DFT results

With AM05, we obtain for HfSiC2 (No. 186) a calculated direct band gap of 1.082 eV.
With MACE-MPA-0+D3(BJ) (machine-learned potential), we obtain for BaSrZrPdO6 (F-43m) a Voigt–Reuss–Hill shear modulus of 71.95 GPa, a polycrystalline Young's modulus (Hill) of 185.0 GPa, an ω_max(Γ) of the simulation cell of 703.2 cm-1, a Poisson's ratio (Voigt–Reuss–Hill average) of 0.285, a polycrystalline P-wave velocity of 6.170 km s⁻¹ and a polycrystalline transverse sound velocity of 3.381 km s⁻¹.
With SevenNet-0 (machine-learned potential), we obtain for Sr5TeS3Se (No. 8) an average volume per atom of 31 Å³/atom.
With r²SCAN, we obtain for hexagonal lanthanum oxide (No. 164) a lattice constant a of 3.935 angstrom, a unit-cell edge length c of 6.127 angstrom, a density of 6.584 g/cm^3, a nearest-neighbor distance averaged over all atoms of 2.438 angstrom and an average distance between La and its 7 nearest neighbours of 2.533 angstrom. Experimentally, it has a = 3.93, c = 6.12 Å (powder X-ray diffraction) and a density of 6.51 g/cm³ (theoretical full density).